Simulation summary

r2SCAN+rVV10 predicts that Hg2W3MoSe6S2 in P-3m1 has a density of 8.90 g/cm^3, an E_hull (compound itself excluded from the hull) of 16 meV per atom and a cohesive energy Ec of 4.52 eV per atom.

r2SCAN+D4 gives a (01-11) slab of hexagonal Sb2Te in P-3m1 an electron work function of 4.2 eV.

r2SCAN meta-GGA predicts that Na2NiBeGa4As3 in R3m has an atomic volume of 19 Å^3/atom.

r2SCAN meta-GGA gives ordered Ba0.5Ca1.5ScTaO6 in Pn-3 a clamped-ion dielectric permittivity ε(∞) of 4.38, a min ω_opt(Γ) of -76 cm^-1 and a highest phonon frequency at Γ with the non-analytical term correction of 814 cm^-1.

DFT (PBEsol) predicts that Zr3RuC in P4/mmm has an atomic volume of 17 Å^3/atom.

r2SCANh gives GeWO4 in P213 a magnetization M of 0.0 μ_B/atom.

r2SCAN, at 300 K with vibrations predicts that ThOs2P2 in Pnma has a V(300 K) from r2SCAN with phonon contributions of 16.71 Å^3/atom.

r2SCAN+rVV10 predicts that Ba7Bi3O2 in I4/mmm has an atomic volume of 35 Å^3/atom.

r2SCAN meta-GGA gives CaV2O6 in C2/m a formation energy of -2.8 eV per atom. In the lab, it shows a formation enthalpy of -2329 kJ/mol (298 K, Kubaschewski's thermochemical tables).

BEEF-vdW predicts that LiScAu in Cmcm has a density of 7.27 g/cm^3 and a density of states at the Fermi level of 0.86 per eV per atom.

r2SCAN meta-GGA predicts that NiPd2Ga2Al in P212121 (spin polarization neglected) has an atomic volume of 14 Å^3/atom.

G0W0 with spin-orbit coupling predicts that LuB3O6 in R3c has a calculated energy band gap of 8.0 eV.